First-principles data

MS-B86bl predicts that monoclinic Al$_2$In$_6$P$_2$Sb$_5$As [Cm, no. 8] has a computed min. direct gap of 0.157 eV.
HSE06+D3 gives CHN [I4mm] (at 4 GPa) a computed min. direct gap of 7.673 eV.
DFT-HSE06 predicts that orthorhombic KTlAu$_2$I$_4$ [I222, no. 23] ((010) biaxial strain, ε = -2.4%) has a computed min. direct gap of 3.518 eV, a harmonic average of the effective mass of holes over crystal directions of 1.389 m₀, an energy difference ΔE with respect to the unstrained lattice of 1.428 meV per atom and a mean biaxial stress (tension positive) of -0.295 GPa.
M05 gives BeMg3S2Se2 [R3m] a computed min. direct gap of 4.881 eV.
vdW-DF gives triclinic AlGa$_4$NP$_4$ [P1, no. 1] a computed min. direct gap of 1.744 eV.
r²SCAN+D3(BJ)+SOC predicts that Cu2HgSiSeS2Te [Cm] (+3% uniaxial strain along [001]) has a computed min. direct gap of 0.560 eV.
DFT-HSE06 gives monoclinic CdSbP [C2, no. 5] a computed min. direct gap of 1.312 eV.
r²SCANh gives monoclinic As$_2$S$_3$ (arsenious sulfide) [P2$_1$/m, no. 11] a computed min. direct gap of 1.218 eV and a 50th-percentile optical transition energy of 2.982 eV. Experiment gives As2S3 (phase not stated) a smallest direct gap of 2.8 eV (single crystal, absorption).
HSE06@PBE predicts that rhombohedral double perovskite Ba$_2$BiTaO$_6$ (at 3 GPa) has a computed min. direct gap of 3.618 eV. Experiment gives Ba2BiTaO6 (R-3) a band gap of 3.2 eV (film, 40 nm, optical absorption).
rMS-RPBEl gives trigonal Sr$_2$ZnO$_3$ [P$\bar{3}$m1, no. 164] a computed min. direct gap of 2.593 eV.
HSE06+D3(BJ) predicts that monoclinic C$_{34}$H$_{24}$Te$_2$ [C2/c, no. 15] has a computed min. direct gap of 0.986 eV and a harmonic average of the effective mass of holes over crystal directions of 1.114 m₀.
DFT-HSE06 gives tetragonal Cs$_3$H$_2$F [I4/mmm, no. 139] a computed min. direct gap of 3.656 eV, a 50th-percentile optical transition energy of 11.37 eV and a total energy with respect to the Cmcm structure of 2.35 meV per atom.